Computed values

[r2SCAN meta-GGA] Ni12ZnIn3 intermetallic (#123): 3d orbital population per Ni atom (occupied states) = 8.9, E_F-referenced center of mass of the occupied Ni 3d partial DOS = -1.77 eV, 3d orbital population per Zn atom (occupied states) = 10, E_F-referenced center of mass of the occupied Zn 3d partial DOS = -7.19 eV, 5s orbital population per In atom (occupied states) = 1.3, E_F-referenced center of mass of the occupied In 5s partial DOS = -6.72 eV
[HSE06 hybrid DFT] SbSBr (antimony sulfobromide) (#62): calculated direct band gap = 2.57 eV, calculated band gap with SOC = 2.30 eV, calculated minimum direct band gap with spin-orbit coupling = 2.47 eV; vs experimental value: band gap = 2.22 eV, optical gap = 2.2 eV (approximate, light absorption)